Calculated properties

compound  symmetry  system  method  remark  result  measured
CuTeSe  P213  (001) surface, 12.6 Å film  r2SCAN  -  average nearest-neighbor distance 2.545 Å; film thickness (nucleus to nucleus) 11.22 Å; shortest interatomic distance 2.500 Å  -
KBaSb  F-43m  (110) surface, 8.6 Å film  MGGAC  -  CBM depth below vacuum 1.8 eV  -
monoclinic Ni2PtF8 (001)  C2/m  thickness t = 4.2 Å  HSE06  not the ground state  CBM depth below vacuum 4.9 eV  -
cubic RuRhAlSi  F-43m  -  r2SCAN  -  density of electronic states g(E) within roughly 0.4 eV on either side of the Fermi level 0.337 states/eV per atom  -
Be4Si4SbNAs6  P1  -  r²SCAN+D3(BJ)  -  optical transition energy (median) 4.605 eV  -
L1₂-ordered Pd3Ag (311)  -  thickness t = 10.6 Å  HSE06  -  density of electronic states g(E) within roughly 0.2 eV on either side of the Fermi level 0.679 states/eV per atom  -
CaF2  P-62m  neutral F vacancy (11-fold site), 54-atom cell, Ca-rich  PBEsol  -  ΔE_f 0.6 eV  -
cubic TiRhCo4  F-43m  substitutional Zr impurity at the Ti site (ZrTi), 1 in every 4 substituted  PBEsol+DMFT  -  largest long-lived d-shell local moment in the paramagnetic state 0.684 μB; largest instantaneous d-electron local moment 1.607 μB  -
tetragonal Ag12Zn3Ga  P4/mmm  neutral vacancy on the Ag sublattice (VAg) (site 5 of 5), 32-atom cell, μ_i = μ_i(pure element)  r2SCAN  -  ΔE_f 0.6 eV  -
monoclinic SnGe5Se3Te3  Cm  neutral vacancy on the Ge sublattice (VGe) (site 1 of 5), 36-atom cell, μ_i = μ_i(pure element)  MS-PBEl  doubtful: it includes the strain energy of another functional's geometry  ΔE_f 0.5 eV  -
orthorhombic TiCoNiCu  Pmmm  -  BEEF-vdW  -  density of electronic states g(E) within roughly 0.4 eV on either side of the Fermi level 0.459 states/eV per atom  -
TaW2CN2  P3m1  -  r2SCAN  -  density of electronic states g(E) within roughly 0.4 eV on either side of the Fermi level 0.296 states/eV per atom  -
WOBr2I2  C2/m  Te substituting for Br, 1 in 10  N12  -  density of electronic states g(E) within roughly 0.4 eV on either side of the Fermi level 0.357 states/eV per atom  -
orthorhombic CaPdCd (010)  Pnma  thickness t = 8.6 Å  r2SCAN  -  work function Φ 3.4 eV  -
monoclinic ordered W0.5Mo0.5S2  Cm  -  SCAN+rVV10  -  calculated width of the largest electronic gap close to E_F 0.949 eV; calculated energy gap between occupied and unoccupied states 0.949 eV  W0.5Mo0.5S2 (alloy, P63/mmc): band gap = 1.4 eV (photoluminescence at ambient conditions)
Co3PtNi2  P3m1  (11-20) surface, 3.8 Å film  PBEsol  -  work function Φ 4.8 eV  -
tetragonal CuGa3P2Te2  P-4m2  -  HSE06  -  calculated bandgap 1.2 eV  -
triclinic Ba2Se3 (010)  P-1  thickness t = 14.7 Å  optB88-vdW  -  ionization energy 3.7 eV  -
defect pyrochlore KNbO3  -  substitutional Cs impurity at the K site (CsK), 1 in every 8 substituted  PBEsol  -  calculated width of the largest electronic gap close to E_F 3.194 eV; calculated energy gap between occupied and unoccupied states 3.194 eV  -
rhombohedral Ge2O3  R-3  -  MVS  -  electron band mass 1.15 mₑ  -
tetragonal TaAu2Cu  P4/mmm  neutral O interstitial defect (O_i), supercell of 32 atoms  r2SCAN  -  density of electronic states g(E) within roughly 0.4 eV on either side of the Fermi level 0.529 states/eV per atom  -
orthorhombic ordered Zn0.5Cd0.5S0.25Te0.75  Cmm2  -  HSE06  -  Cd4STe3–Zn4STe3 mixing energy (P-43m endmembers as reference) 11.14 meV/atom  -
trigonal TiIn3Al4N8  P3m1  -  PBEsol  -  density of electronic states g(E) within roughly 0.4 eV on either side of the Fermi level 0.154 states/eV per atom; TiAlN2–InAlN2 mixing energy (P3m1 endmembers as reference) 13.81 meV/atom  -
L12 TaCo3  Pm-3m  -  r2SCAN  -  density of electronic states g(E) within roughly 0.4 eV on either side of the Fermi level 0.824 states/eV per atom  -
orthorhombic Hf2ZrCrN4  Pmmm  -  LDA  -  magnetic moment 0.3 μB/atom  -
orthorhombic RbNa2As  Pmmn  -  PBEsol  -  enthalpy of formation -0.4 eV atom⁻¹  -
cubic Rh2NiAl (110)  Fm-3m  thickness t = 4.2 Å  PET-OMat-S (machine-learned potential)  -  surface energy σ 1.9 J/m^2  -
trigonal LuAgTe2  P-3m1  substitutional I impurity at the Te site (ITe), 1 in every 18 substituted  HSE06  -  substitutional energy 0.8 eV  -
tetragonal Nb5Fe4Si4  I4/m  -  r2SCAN  -  a 10.03 Å; c-axis length 3.554 Å  -
rhombohedral Ti2Fe3Ge2  R3m  neutral vacancy on the Ge sublattice (VGe) (11-fold site), supercell of 28 atoms  PBEsol  -  average outward relaxation of the first-neighbor shell around the defect -0.079 Å; largest displacement of a host atom 0.339 Å  -
Mn2NiAl3  P4/mmm  (101) surface, 8.0 Å film  PBEsol  -  surface energy σ 2.3 J/m^2  -
tetragonal TiSnTe4  I-4  substitutional Al impurity at the Sn site (AlSn), 1 in every 5 substituted  MACE-MPA-0 (machine-learned potential)  -  substitutional energy -0.3 eV  -